compound & symmetry & case & measured & functional & remark & result \\
\hline
ZrGeO4 & I-4m2 & - & - & rigid-ion Morse (force field) & doubtful: it relaxed to a cell whose proportions differ from the given one's by over 8% & elastic constant C44 60.74 GPa; Poisson's ratio (Hill average) 0.331; longitudinal speed of sound in a polycrystal 7.997 km/s; transverse speed of sound in a polycrystal 4.020 km/s; elastic Debye temperature 581.1 K \\
Ti5Mo4Ni & P4/mmm & - & - & PBEsol & - & density of states within about 0.2 eV of the Fermi level 1.256 states/eV per atom \\
CoPt4 & I4/mmm & +1.6% biaxial strain in the (001) plane & - & PBEsol+DMFT & - & calculated band gap 0.00 eV \\
C5H4O3 & P21/c & at 8 GPa & C5H4O3 (P21/c) at ambient pressure: volume = 9.97 Å³/atom (120 K, diffraction) & r²SCAN+D4 & - & volume 7.5 Å³/atom \\
beta-diplatinum silicide & - & - & Pt2Si (I4/mmm): volume = 15.49 Å³/atom (diffraction) & r2SCAN & - & volume 14.6 Å³/atom \\
hexagonal zinc metatitanate & - & R-3 ordering, 25% unlike pairs & - & HSE06+BSE & - & binding energy of the lowest direct exciton 0.514 eV; energy of the lowest bright exciton 4.369 eV; refractive index at 589 nm with excitons 2.293 \\
Ir-Ga compound Ir3Ga & Fm-3m & - & - & vdW-DF-cx & - & density of states within about 0.2 eV of the Fermi level 1.909 states/eV per atom; mean Fermi velocity 1.865 10⁵ m/s; largest spin moment on one atom 0.011 μB \\
Y2MnCu4As3 (yttrium manganese copper arsenide) & P-4m2 & - & - & PBEsol & - & density of states within about 0.2 eV of the Fermi level 0.490 states/eV per atom; spin polarisation near the Fermi level -39.14 %; largest spin moment on one atom 3.462 μB \\
Mg-Pd-Cd compound MgPd5Cd2 & I4/mmm & at the lattice parameters of MgPd5Zn2 & - & PET-MAD-S 1.6 (machine-learned potential) & - & shear modulus (Hill average) 53.18 GPa; Young's modulus (Hill average) 146.5 GPa; elastic constant C11 271.7 GPa; elastic constant C12 123.1 GPa; elastic constant C13 196.1 GPa; elastic constant C33 223.6 GPa \\
Mo2CrPtN (molybdenum chromium platinum nitride) & P4/mmm & - & - & PBEsol & - & density of states within about 0.2 eV of the Fermi level 0.957 states/eV per atom; spin polarisation near the Fermi level -2.54 %; largest spin moment on one atom 0.723 μB; magnetocrystalline anisotropy (positive for an easy axis) -0.042 meV/atom; magnetocrystalline anisotropy per volume (positive for an easy axis) -0.535 MJ/m³; orbital moment of the most magnetic element 0.012 μB \\
CsFGeO3Pb & P-6m2 & - & - & HSE06 & - & density 5.282 g/cm³; mean distance to the nearest neighbour 2.084 Å; lattice constant a 5.989 Å; lattice constant c 4.856 Å; mean distance from the Ge site to its 3 nearest neighbours 1.680 Å \\
InGaS3 & Cmc21 & - & InGaS3 (P61): band gap = 2.73 eV (imaging spectroscopic ellipsometry) & HSE06+D3 & - & calculated band gap 2.91 eV \\